First-principles data

formula & symmetry & system & experiment & functional & average volume per atom [Å³/atom] \\
\hline
KBe2BO3F2 & R32 & - & volume 11.78 Å³/atom (diffraction) & SevenNet-l3i5 (machine-learned potential) & 12.4 \\
ordered Mg0.25Zn0.5Hg0.25Te & No. 82 & - & - & HSE & 31.6 \\
Ag2 Co1 Y8 & No. 12 & +0.75% uniaxial strain along [001] & - & GGA-PBEsol & 25.6 \\
ordered Ga0.375Al0.625P0.125As0.875 & No. 6 & -1.6% uniaxial strain along [001] & - & HSE & 22.3 \\